First-principles data

Within HSE, Ca$_5$La$_6$PdGa$_{18}$O$_6$S$_{36}$ [P1, #1] is found to have a volume of 22.1 Å³ per atom.

(COS)(CO$_2$)$_5$ [Pc, #7] was studied in r²SCAN+rVV10, where its theoretical band gap equals 5.22 eV.

Within r²SCAN+U+rVV10, V$_2$OF$_8$ [C2/c, #15] is found to have a theoretical least direct gap of 2.68 eV.

AgMg2GaSe4 [Pmn21] was studied in r²SCAN+rVV10, where its shear modulus equals 17 GPa and its Young's modulus equals 45 GPa.

Within GGA-PBEsol, the (10-10) surface of ZrV17B36 [P6/mmm] is found to have a surface energy of 3.43 J/m².

CaCeTiN$_3$ [C2/c, #15] was studied in r²SCAN, where its net magnetic moment equals 0.17 μB per atom.

Rb3Sc8S12 [C2/m] was studied in r²SCAN+rVV10, where its shear modulus equals 45 GPa and its Young's modulus equals 111 GPa.

Within HSE, Lu$_2$Sc$_2$GaAl$_3$O$_{12}$ [P$\bar{1}$, #2] is found to have an electronic permittivity of 3.86, a lowest optical vibration at Γ of 120 cm⁻¹ and a highest vibration at Γ, with the longitudinal shift of 786 cm⁻¹.

The (001) surface of ScNi3Cu2 [Cmmm] (no spin) was studied in r²SCAN, where its surface energy equals 1.97 J/m².

the (100) Zn$_8$Be$_8$Ge$_{15}$OsN$_{32}$ surface [P$\bar{4}$, #81] was studied in r²SCAN (remark: may be polar), where its surface energy equals 2.15 J/m².

Within r²SCAN+rVV10, Sr$_2$LaN$_2$ [R$\bar{3}$m, #166] is found to have a theoretical band gap of 0.00 eV.

Experimentally, SrCaGe (Pnma) has a volume of 30.77 Å³/atom (diffraction). SrCaGe [Pnma, #62] was studied in r²SCAN+rVV10, where its volume equals 30.1 Å³ per atom.

Within r²SCAN, Lu16Ti15SbO56 [R-3m] is found to have a volume of 11.5 Å³ per atom.

La3AlO6 [Pnma] was studied in HSE, where its net magnetic moment equals 0.00 μB per atom.

Within r²SCAN, the (100) Ba$_4$ZnO surface [Cmcm, #63] (remark: on (100), N next to Ba, H to Ba and Zn) is found to have a barrier to splitting adsorbed NH3 in r2SCAN of 0.82 eV, a barrier to splitting gaseous NH3 in r2SCAN of 0.13 eV, an energy of NH3's fragments side by side in r2SCAN of -1.67 eV and a transition-state energy for splitting NH3 in r2SCAN of 0.13 eV.

CsAgIn2O4 [P-3m1] was studied in r²SCANh, where its net magnetic moment equals 0.00 μB per atom.